Calculated properties

Formula, Space group, Method, Shear modulus [GPa], Young's modulus [GPa], Poisson ratio, Density [g/cm³], Hydrostatic bulk modulus [GPa], Universal anisotropy index, measured
G-phase Sc6Ni16Ge7, -, DFT-r2SCAN, 76.3, 198, 0.30, 7.40, 162, 0.00, -
rhombohedral Hf2Zr3P2Te4, #166, r2SCAN+rVV10, 36.5, 91.7, 0.25, 7.79, 60.0, 0.63, -
orthorhombic VRu3P2, #26, DFT-r2SCAN, 112, 291, 0.30, 8.79, 239, 0.14, -
tetragonal MoRh4Zn3, #123, DFT-r2SCAN, 71.5, 193, 0.35, 10.7, 217, 1.0, -
triclinic Cu2Zn3(AsO4)4, #1, DFT-r2SCAN, 27.9, 70.6, 0.26, 4.71, 43.8, 1.7, -
monoclinic Mg2Cd2TeSe3, #5, r2SCAN+rVV10, 15.1, 41.0, 0.36, 4.61, 48.7, 1.2, -
rhombohedral CaIn2SnO6, #146, DFT-r2SCAN, 65.2, 172, 0.32, 6.18, 156, 0.18, -
SbPO4, P21/m, r2SCAN+rVV10, 24.9, 63.4, 0.27, 4.46, 39.8, 4.1, "density 4.45 g/cm³ (X-ray density), bulk modulus 36 GPa (monoclinic layered, 300 K, high-pressure powder XRD)"
monoclinic TiTaSe4, #10, r2SCAN+rVV10, 21.8, 55.1, 0.27, 6.65, 32.9, 7.2, -
rhombohedral Ti3IrTe8, #166, r2SCAN+rVV10, 16.6, 41.9, 0.26, 6.82, 27.4, 1.5, -
monoclinic Ge5Si11, #8, DFT-r2SCAN, 65.3, 157, 0.21, 3.34, 89.1, 0.24, -
monoclinic Sc2Se2S, #12, DFT-r2SCAN, 33.1, 82.5, 0.25, 3.92, 51.4, 0.59, -
orthorhombic Hf2N2S, #71, DFT-r2SCAN, 71.7, 184, 0.29, 8.36, 141, 1.6, -
orthorhombic Zr4Al11Si, #47, DFT-r2SCAN, 87.0, 207, 0.19, 4.21, 112, 0.07, -
tetragonal ZrPd4In3, #123, DFT-r2SCAN, 39.9, 109, 0.37, 10.1, 137, 1.6, -
orthorhombic Pt5Al3, #55, DFT-r2SCAN, 70.9, 192, 0.36, 15.1, 221, 0.44, density 15.342 g/cm³ (X-ray)
rhombohedral CsIO3, #160, DFT-r2SCAN, 14.3, 35.6, 0.24, 4.96, 22.8, 0.30, "CsIO3 (cubic, Pm-3m): density 4.85 g/cm³"
HfFeRhSn, F-43m, DFT-r2SCAN, 74.6, 195, 0.31, 11.7, 167, 0.34, -
ScTa4S8, P63/mmc, DFT-r2SCAN, 58.4, 143, 0.22, 6.83, 82.6, 0.50, -
Sr7Mn4O15, P21/c, r2SCAN+U, 66.6, 168, 0.26, 5.23, 115, 0.16, -
tetragonal Pd4Cu3Ga, #139, DFT-r2SCAN, 48.9, 134, 0.37, 10.6, 175, 5.2, -
Mg4CoSn, Immm, DFT-r2SCAN, 19.5, 51.8, 0.33, 3.70, 48.9, 4.4, -
tetragonal Ba2HfMoO6, #139, r2SCAN+U, 93.6, 238, 0.27, 7.59, 172, 0.46, -
orthorhombic BaLaAuS3, #63, r2SCAN+rVV10, 24.8, 64.7, 0.30, 6.16, 54.4, 1.6, -